DFT results

With PBEsol, we obtain for TaV₃Pt₄Al₄ in P4̄3m a volume of 16.9 Å3/atom.

With LDA, we obtain for ScHgGaAl in Pmmm a density of states within about 0.2 eV of the Fermi energy of 0.331 states/eV per atom and a mean Fermi velocity ⟨vF⟩ of 7.569 10⁵ m/s.

With LDA, we obtain for YTi2Ir2 in Fmmm a density of states within about 0.4 eV of the Fermi energy of 0.858 states/eV per atom.

Calculations on NaBC in P6₃/mmc with WC yield a volume of 9.5 Å3/atom.

Calculations on beta-W-type Nb₃In (external pressure of 3 GPa) with optB88-vdW yield a volume of 18.5 Å3/atom. In the lab, Nb3In (Pm-3n) at ambient pressure shows a volume of 18.64 Å³/atom (diffraction).

With PET-OMat-S (machine-learned potential), we obtain for NaMoTl2F6 in Fm-3m (+2% biaxial strain in the (111) plane) a ΔE vs. the undeformed cell of 2.356 meV per atom and an avg. in-plane stress (+ = tension) of 1.070 GPa.

With r²SCANh, we obtain for CaIn2O4 in Cmcm (+1.5% biaxial strain in the (100) plane, other dimensions held) a calculated E_gap of 3.02 eV. In experiments on unstrained CaIn2O4 (orthorhombic, Pnma), the band gap is 3.88 eV (powder, diffuse reflectance).

With r²SCAN+D3(BJ), we obtain for ordered Mg₀.₅Cd₀.₂₅Zn₀.₂₅O in P4̄m2 a calculated E_gap of 1.84 eV.

With mBEEF, we obtain for ZnAlAsS in R3m (remark: doubtful: the cell isn't fully relaxed) a calculated E_gap of 2.07 eV.

Calculations on NiZnGa in Imma with PET-OMat-S (machine-learned potential) yield a formation energy of -0.27 eV per atom.

With r2SCAN, we obtain for KO₃ in P2₁ a formation energy of -0.58 eV per atom. As measured, KO3 (tetragonal, I4/mcm) has a formation enthalpy of -261 kJ/mol.

Calculations on CrWCu₈ in P2/m with r²SCAN+rVV10 (remark: doubtful: the cell and its end members may not have kept one structure) yield a ΔE_mix vs. R3̄m WCu₄ and R3̄m CrCu₄ of -13.45 meV per atom.

Calculations on PbCd₃Se₃Te in Pmm2 (+3% biaxial strain in (010), no Poisson relaxation) with PBEsol yield a lowest optical phonon frequency at Γ (imaginary shown as negative) of 29.13 cm-1, a direction-averaged optical dielectric constant of 7.874 and a long-wavelength refractive index n∞ averaged over polarisation directions of 2.806.

Calculations on TiMnSb in P4/nmm with r2SCAN yield a calculated E_gap of 0.00 eV.

With r2SCAN, we obtain for Cd₂ZnSeTe₂ in I4̄m2 (sheared by +1.2% between the [001] and [100] axes) a ΔE vs. the undeformed cell of 0.332 meV per atom and a shearing stress of 0.287 GPa.

Calculations on Na₂Pb₂Se₃ in C2/m with PBEsol yield a formation energy of -0.70 eV per atom.

Calculations on ordered Cd₀.₂₅Zn₀.₂₅Hg₀.₅S₀.₂₅Te₀.₇₅ in Amm2 with HSE06 yield a formation energy of -0.43 eV per atom.

Calculations on Ba2LaTaO6 in R-3 (+2.4% biaxial strain in the (10-10) plane) with B1WC yield a calculated smallest direct gap of 4.998 eV.

With mBEEF, we obtain for Ir₂ZnGa in P4/mmm a volume of 13.3 Å3/atom.

Calculations on ZnTlF₆ in P1̄ with HSE06+D3(BJ) yield a density of states within about 0.2 eV of the Fermi energy of 0.335 states/eV per atom.

With DD-r²SCANH, we obtain for Na2PdH6 in Fm-3m a calculated smallest direct gap of 5.974 eV.

Calculations on ordered Mg₀.₅Hg₀.₂₅Zn₀.₂₅S in P3m1 with MACE-MPA-0 (machine-learned potential) (remark: without LO-TO splitting) yield a highest phonon wavenumber at q = 0 (without LO–TO splitting) of 360 cm-1.

With PBEsol, we obtain for V₂CGa MAX phase a formation energy of -0.60 eV per atom.

With N12-SX, we obtain for CsVOBrCl₃ in P1 ((100) in-plane biaxial strain of -2%) a calculated smallest direct gap of 2.130 eV.

Calculations on ordered Mg₀.₇₅Zn₀.₂₅S₀.₅Te₀.₅ in R3m with LDA (remark: doubtful: it includes the strain energy of another functional's geometry) yield a formation energy of -0.97 eV per atom.

Calculations on Cs₂GeCl₅Br in I4mm (under uniaxial strain of +1.6% in the [110] direction) with HSE06 yield a volume of 33.3 Å3/atom.

With r²SCAN-L, we obtain for Ca3SSe2 in Immm a volume of 24.8 Å3/atom.

Calculations on B1 ZrC ((110) in-plane biaxial strain of +1.5%) with PET-OMAD-S (machine-learned potential) yield a lowest optical phonon frequency at Γ (imaginary shown as negative) of 369.1 cm-1.

Calculations on TiFeCo3Au in R3m with EAM (force field) yield a volume of 13.2 Å3/atom.

Calculations on CsCl₂ in I4/mmm (under uniaxial strain of -0.5% in the [100] direction) with optB88-vdW yield a ΔE vs. the undeformed cell of 0.041 meV per atom and a stress along the uniaxial loading direction (positive for tension) of -0.068 GPa.

With MACE-MPA-0 (machine-learned potential), we obtain for LaYInGa in P4mm a bulk modulus K of 54 GPa.

Calculations on AuAlSe₂ in R3̄m with AM05 yield a conduction-band effective mass of 0.14 m_0.